Measurements on YTaO4 (P2/c) at ambient pressure find a volume of 12.25 Å³/atom (diffraction). We ran MACE-MPA-0 (machine-learned potential) on YTaO4 (P-4m2) (P = 6 GPa) and found that its volume is 11.3 Å³/atom.
We ran HSE06@PBE on GeSi2O6 (C222) and found that its computed smallest direct gap is 6.768 eV.